{"compound": "IrB3", "space_group": "P63/mmc", "system": "(11-20) surface, 4.4 Å film", "method": "TM", "density of states within about 0.2 eV of the Fermi level [states/eV per atom]": 0.475}
{"compound": "AlBN₂", "space_group": "R3m", "system": "(112̄0) face, 5.7 Å film", "method": "vdW-DF-cx", "remark": "doubtful: it includes the strain energy of another functional's geometry", "surface energy [J/m2]": 1.62}
{"compound": "germanium phosphide", "space_group": "R3m", "system": "2D sheet, 4 layers", "method": "DFT-PBEsol", "remark": "doubtful", "electron affinity [eV]": 4.78}
{"compound": "BaHf₂O₅", "space_group": "C2/m", "system": "Pb substituting for Ba (12-fold site), 1 in 6", "method": "r2SCAN+SOC", "remark": "doubtful: it includes the strain energy of another functional's geometry", "substitution energy [eV]": 4.86}
{"compound": "Fe₂Pd₅", "space_group": "P1̄", "system": "Al substituting for Fe, 1 in 8", "method": "DFT-PBEsol", "density of states within about 0.4 eV of the Fermi level [states/eV per atom]": 0.807, "spin polarisation near the Fermi level [%]": -53.22, "net spin moment of the cell [μB]": 27.48, "largest spin moment on one atom [μB]": 3.196}
{"compound": "sodium borohydride", "space_group": "P4₂/nmc", "method": "DFT-r2SCAN", "computed smallest direct gap [eV]": 6.856}
{"compound": "Mg2Au2Ag3", "space_group": "C2/m", "system": "(001) surface, 12.9 Å film", "method": "MACE-MPA-0 (machine-learned potential)", "surface energy [J/m2]": 0.78}
{"compound": "AsGa₅P₂Sb₂", "space_group": "Imm2", "system": "(100) face, 8.1 Å film", "method": "DFT-HSE06", "electron affinity [eV]": 3.84}
{"compound": "O₄TiV", "space_group": "I4₁md", "method": "GAM", "remark": "doubtful: it includes the strain energy of another functional's geometry", "formation energy [eV/atom]": -2.22}
{"compound": "AlO₆Sc₃", "space_group": "Cmc2₁", "system": "N substituting for O (site 2 of 4), 1 in 24", "method": "AM05", "net spin moment of the cell [μB]": 1, "largest spin moment on one atom [μB]": 0.567}
{"compound": "ZrPt4Pd", "space_group": "Cmcm", "system": "(010) surface, 5.9 Å film", "method": "EAM (force field)", "surface energy [J/m2]": 1.75}
{"compound": "Au₃BiIn₄Sn", "space_group": "P3m1", "system": "Cd substituting for In (site 2 of 4), 1 in 16", "method": "DFT (LDA)", "remark": "doubtful: it includes the strain energy of another functional's geometry", "substitution energy [eV]": 0.12}
{"compound": "Al₃Au₃La", "system": "film, in (100) orientation,, about 9 Å thick (on the ordered crystal's own axes), with In for the outermost Al", "method": "DFT-r2SCAN", "density of states within about 0.2 eV of the Fermi level [states/eV per atom]": 0.527}
{"compound": "stannite-type copper cadmium tin sulfide", "system": "Ge substituting for Cd, 1 in 4", "method": "DFT-r2SCAN", "lattice constant a [Å]": 5.609, "lattice constant c [Å]": 10.84, "mean distance from the doped site to its 4 nearest neighbours [Å]": 2.605, "change in volume per atom [%]": 0.464}
{"compound": "ZrNb2WN4", "space_group": "P3m1", "method": "BLYP", "remark": "doubtful: it includes the strain energy of another functional's geometry", "formation energy [eV/atom]": -1.05}
{"compound": "Ag6Cu5Al", "space_group": "Amm2", "system": "neutral O interstitial, 36-atom cell", "method": "DFT-HSE06", "density of states within about 0.4 eV of the Fermi level [states/eV per atom]": 0.227}
{"compound": "zircon-type ZrSiO₄", "method": "DFT-HSE06", "computed widest gap near the Fermi level [eV]": 6.490, "computed gap between filled and empty levels [eV]": 6.490, "lab value": "band gap 7.1 eV (estimate from synchrotron-excited luminescence spectra)"}
{"compound": "Al₃As₂InP₂", "space_group": "Pmm2", "method": "DFT-r2SCAN", "volume [Å³/atom]": 22.8}
{"compound": "TiMnO4", "space_group": "P2/c", "system": "(001) surface, 9.7 Å film", "method": "r2SCAN+rVV10", "remark": "not the ground state", "ionization potential [eV]": 6.96}
{"compound": "Cu2C3S3", "space_group": "P-1", "system": "Be substituting for S (site 1 of 3), 1 in 12", "method": "DFT-PBEsol", "density of states within about 0.4 eV of the Fermi level [states/eV per atom]": 0.172}
{"compound": "AgAl₃Ge₂La₃", "space_group": "P31m", "system": "neutral vacant Al site, 27-atom cell, from the pure elements", "method": "DFT (LDA)", "remark": "doubtful: it includes the strain energy of another functional's geometry", "formation energy [eV]": 1.27}
{"compound": "HfNiSi₃", "space_group": "Cmmm", "system": "(100) face, 3.9 Å film", "method": "DFT-HSE06", "density of states within about 0.2 eV of the Fermi level [states/eV per atom]": 0.288}
{"compound": "AuCuZn₂", "space_group": "Pmmn", "system": "Co substituting for Cu, 1 in 8", "method": "vdW-DF-C09", "density of states within about 0.4 eV of the Fermi level [states/eV per atom]": 0.312, "spin polarisation near the Fermi level [%]": -9.96, "net spin moment of the cell [μB]": 0.989, "largest spin moment on one atom [μB]": 0.958}
{"compound": "Ni3Ge", "system": "(100) film, about 9 Å thick, with Cu for the outermost Ni", "method": "HISS", "computed band gap [eV]": 0.00}